Calculated properties

[r2SCAN] tetragonal Ga5Re4Si3 (space group P4mm): calculated density = 11.81 g/cc, ΔE vs. competing phases = 59 meV/atom, energy of cohesion = 5.08 eV atom⁻¹, DOS at EF = 0.38 per eV per atom
[r²SCAN+rVV10] (10-17)-oriented rhombohedral BaGeHIn surface (space group R-3m): surface energy σ = 0.55 J/m²
[r²SCAN+rVV10] (0001)-oriented hexagonal H6Ra2Ru surface (space group P6_3mc): surface energy σ = 0.41 J/m²
[r2SCAN] cubic perovskite strontium metasilicate: mean atomic volume = 9.8 A^3/atom [experiment: SrSiO3 (C2/c): volume 14.92 Å³/atom (293 K, diffraction)]
[r2SCAN] SrAl2S4 (space group P21): E_f = -1.67 eV atom⁻¹
[r2SCAN] triclinic ClLuMoO4 (space group P-1): mean atomic volume = 16.7 A^3/atom
[PBEsol] orthorhombic Ca3Cu4Ge4 (space group Immm): mean atomic volume = 17.6 A^3/atom
[HSE06] ZrO2 with an O3c vacancy next to two Ti atoms (Δμ(O) = −4 eV): thermal depth of the first trapped electron = 2.13 eV, first-electron relaxation energy = 0.972 eV, optical trap energy of the first electron = 3.10 eV, effective correlation energy U = 0.243 eV, E_binding = 1.04 eV
[HSE06] tetragonal AlCsPo2 (space group I4/mcm): calculated band gap = 2.11 eV
[r2SCAN] Cd2B2O5 (space group P-1): E_f = -2.06 eV atom⁻¹
[r²SCAN, with faces that a learned potential relaxed and DFT didn't] hexagonal C6Ca2GaPt (space group P-6m2): formation energy of a 5 nm nanoparticle from MLIP-relaxed slabs (no DFT relaxation) = -0.237 eV atom⁻¹
[PBEsol against the same mixture] hexagonal BaBeSi (space group P6_3/mmc), compare: mixture: PBEsol energy relative to the mixture of competing phases = 143 meV/atom
[BEEF-vdW] trigonal CsCu2P2Y (space group P-3m1): mean atomic volume = 22.5 A^3/atom
[r2SCAN] tetragonal RhTi (space group P4/mmm) (remark: the magnetic order is undecided): magnetic moment per atom = 0.00 μB per atom
[r2SCAN] triclinic BaF7GaSn (space group P-1): mean atomic volume = 15.1 A^3/atom
[r2SCAN] Mg2CuSb2 (space group I-42d), (100) surface: surface energy σ = 0.66 J/m²
[r2SCAN] Si: the Si(001) surface with 3 Cl, 1 P and 1 Si added, structure ba2dfd: energy relative to the starting structure = -2.26 eV
[r2SCAN] UPt3 (space group P63/mmc): calculated density = 19.17 g/cc, ΔE vs. competing phases = -67 meV/atom, energy of cohesion = 6.51 eV atom⁻¹, DOS at EF = 1.10 per eV per atom [experiment: density 19.4 g/cm³ (hexagonal, from lattice parameters)]
[r2SCAN] tetragonal NdNiSi (space group I4_1md): mean atomic volume = 19.4 A^3/atom
[Quantum ESPRESSO (PBE)] 20 um 2H-Al2AsP with 4E15/cm3 doping: breakdown voltage = 312 V, electric field at αn = 10⁴ cm⁻¹ = 0.590 MV/cm, hole impact ionization threshold energy = 2.70 eV
[r2SCAN] Nd2Ni2Ga (space group Immm): E_f = -0.46 eV atom⁻¹
[r²SCAN+rVV10] damiaoite (In2Pt): magnetic moment per atom = 0.00 μB per atom
[r2SCAN] Ca18CrS19 (space group P-1) (remark: the magnetic order is undecided): magnetic moment per atom = 0.11 μB per atom
[r²SCAN+rVV10] hexagonal MgNa2Sn (space group P6_3/mmc): calculated band gap = 0.13 eV
[HSE06] monoclinic ClLiMoO3 (space group P2_1/m): calculated smallest direct gap = 3.09 eV
[r2SCAN] cubic IrMnSiTi (space group F-43m): mean atomic volume = 12.7 A^3/atom
[r2SCAN] rhombohedral MgN2Nb (space group R-3m): magnetic moment per atom = 0.00 μB per atom
[PBEsol] InP/Ge (cation-first stacking, ε_Ge = +1%): magnitude of the barrier-layer strain εb = 2.49 %
[r2SCAN] Rb2Mo2O7 (space group C2/c): E_f = -2.23 eV atom⁻¹
[HSE06, with the vacuum from r²SCAN+rVV10] NbS2I2 (space group P-1), (001) surface: ionization energy I from DFT-HSE06 = 5.97 eV, EA (HSE06, most stable surface) = 3.77 eV
[r2SCAN] tetragonal Nd4OsRu3Si4 (space group P-4m2): E_f = -0.80 eV atom⁻¹
[r2SCAN] Pt5Si2 (space group C2/c), (111) surface: surface energy σ = 1.49 J/m²